Computed values

When Ni₅PtMn₂ (space group Pmmm) is calculated with PBEsol, the ρ is 10.86 g cm⁻³, the average distance from each atom to its closest neighbor is 2.489 angstrom, the unit cell dimension a is 3.577 angstrom, the lattice parameter b is 3.590 angstrom, the lattice parameter c is 7.128 angstrom and the mean distance d_avg of the 12 nearest atoms from the Pt site is 2.563 angstrom.
We ran r2SCAN+D3(BJ)-ATM+SOC on W₂ThLaB₈ (space group Amm2) ((001)-plane biaxial strain: +0.75%) and found that its average volume per atom is 11.5 Å³ per atom.
When ReSeTe (space group P-3m1) is calculated with r2SCAN, the density of states within about 0.2 eV of the Fermi energy is 0.746 states/eV per atom.
When In₃Ni₂ (space group P3̄m1) ((112̄0)-plane biaxial strain: +1.5%) is calculated with LDA, the average volume per atom is 17.2 Å³ per atom. In experiments on unstrained In3Ni2 (P-3m1), the volume is 17.65 Å³/atom (diffraction).